Simulation summary

Formula & Symmetry & System & Method & Remark & Result & experiment \\
\hline
magnesium copper aluminum germanide (Mg$_{3}$CuAl$_{3}$Ge$_{2}$) & #189 & - & GGA-PBEsol & - & formation energy -0.19 eV/atom & - \\
La4O & Pm-3m & -0.8% biaxial strain in the (110) plane & r²SCAN & - & lowest optical phonon at the zone centre (negative if imaginary) 68.90 cm⁻¹ & - \\
barium strontium gallium oxide (BaSrGa$_{4}$O$_{8}$) & #162 & - & DFT-LDA & - & formation energy -2.57 eV/atom & - \\
Ti-Au-Ga compound TiAuGa & #216 & - & GGA-PBEsol & - & bulk modulus 132 GPa & - \\
strontium lead telluride (SrPb$_{5}$Te$_{6}$) & #12 & - & r²SCAN+SOC & - & formation energy -0.67 eV/atom & - \\
iridium monoboride (IrB) & #194 & - & GGA-PBEsol & without LO-TO splitting & highest zone-center phonon 663 cm-1 & - \\
B$_{4}$PSb$_{3}$ & #160 & - & PET-OMAD-S (machine-learned potential) & - & lowest optical phonon at the zone centre (negative if imaginary) 71.40 cm⁻¹ & - \\
WMo2Se2Te4 & P-6m2 & - & optB88-vdW & doubtful: it includes the strain energy of another functional's geometry & formation energy -0.26 eV/atom & - \\
2H-Si$_{0.5}$Ge$_{0.5}$ & - & +3.6% shear strain between [11-20] and [0001] & Tersoff (force field) & - & lowest optical phonon at the zone centre (negative if imaginary) 124.1 cm⁻¹ & - \\
B19 PtTi & - & -2% biaxial strain in the (001) plane & DFT-LDA & - & density of states within about 0.2 eV of the Fermi level 0.965 states/eV per atom; mean Fermi velocity 3.501 10⁵ m/s & - \\
calcium zinc oxide (Ca$_{4}$ZnO$_{5}$) & #79 & - & HSE & without LO-TO splitting & highest zone-center phonon 455 cm-1 & - \\
strontium chromium carbide (SrCr$_{2}$C$_{2}$) & #139 & +1% biaxial strain in the (001) plane & GGA-PBEsol & - & volume 14.0 Å³/atom & - \\
ordered MgSe$_{0.5}$Te$_{0.5}$ & #156 & -0.5% biaxial strain in the (0001) plane & DFT-LDA & - & energy relative to the unstrained cell 0.335 meV/atom; mean in-plane stress, positive in tension -0.347 GPa & - \\
L12 Rh$_{3}$Zr & - & +3.6% biaxial strain in the (111) plane, other dimensions held & HSE & - & density of states within about 0.2 eV of the Fermi level 0.602 states/eV per atom; mean Fermi velocity 5.856 10⁵ m/s; energy relative to the unstrained cell 61.81 meV/atom; mean in-plane stress, positive in tension 16.69 GPa & - \\
hafnium copper arsenide (Hf$_{2}$CuAs$_{4}$) & #115 & - & GGA-PBEsol & - & resistivity at 300 K 14.0 μΩ cm & - \\
zirconium molybdenum silicide (Zr$_{2}$MoSi$_{6}$) & #21 & - & vdW-DF2 & - & formation energy -0.11 eV/atom & - \\
β-zirconium molybdate & - & -1.6% uniaxial strain along [010] & r²SCAN & - & volume 13.0 Å³/atom & unstrained ZrMo2O8 (C2/c): volume 13.00 Å³/atom (diffraction) \\
γ''-Ni$_{3}$Nb & - & -1% uniaxial strain along [001] & r²SCAN & - & theoretical band gap 0.00 eV & - \\
barium zirconium iron oxide (Ba$_{2}$ZrFeO$_{6}$) & #225 & - & HSE & - & formation energy -2.65 eV/atom & - \\
beryllium cadmium zinc selenide (BeCd$_{2}$ZnSe$_{4}$) & #160 & - & GGA-PBEsol & - & hole mass (harmonic mean over directions) 0.251 m_e; shear modulus (Hill average) 20.82 GPa; Young's modulus (Hill average) 55.82 GPa; elastic constant C11 83.68 GPa; elastic constant C12 40.46 GPa & - \\
zinc-blende LiF & F-43m & - & GGA-PBEsol & without LO-TO splitting & highest zone-center phonon 435 cm-1 & LiF (Fm-3m): highest zone-centre phonon 305.2 cm⁻¹ \\
hafnium gallium nitride (Hf$_{2}$GaN) & #160 & - & HSE & without LO-TO splitting & highest zone-center phonon 536 cm-1 & - \\
Pd$_{3}$GeSi$_{2}$ & #123 & - & GGA-PBEsol & without LO-TO splitting & highest zone-center phonon 310 cm-1 & - \\
aluminum indium gallium nitride (Al$_{2}$In$_{3}$Ga$_{3}$N$_{8}$) & #156 & - & GGA-PBEsol & - & volume 12.6 Å³/atom & - \\
LaScSi & I4/mmm & - & PET-OMAD-S (machine-learned potential) & - & elastic constant C44 6.99 GPa; Poisson's ratio (Hill average) 0.332; longitudinal speed of sound in a polycrystal 4.629 km/s; transverse speed of sound in a polycrystal 2.324 km/s; elastic Debye temperature 267.8 K & - \\
HfSi$_{2}$C$_{3}$ & #156 & - & GGA-PBEsol & - & volume 12.0 Å³/atom & - \\
magnesium germanium arsenide (MgGeAs$_{2}$) & #33 & - & mBJ & - & theoretical band gap 1.56 eV & - \\
Ta-Al-Ru compound TaAlRu$_{3}$ & #63 & - & r²SCAN+SOC & - & volume 14.4 Å³/atom & - \\
Be$_{2}$Li$_{2}$PAs & #187 & - & PET-OMat-S (machine-learned potential) & - & shear modulus (Hill average) 36.74 GPa; Young's modulus (Hill average) 88.68 GPa; elastic constant C11 192.3 GPa; elastic constant C12 47.67 GPa; elastic constant C13 15.31 GPa; elastic constant C33 41.20 GPa & - \\
AlIn$_{2}$P$_{2}$As & #156 & +1% biaxial strain in the (0001) plane & r²SCAN & - & theoretical smallest direct gap 1.392 eV & - \\
Cs2AgTaSe4 & Fddd & - & r²SCAN & - & lowest optical phonon at the zone centre (negative if imaginary) 13.24 cm⁻¹ & - \\
strontium palladium hydride (SrPdH$_{4}$) & #71 & +3% shear strain between [001] and [100] & HSEsol & - & theoretical band gap 2.10 eV & - \\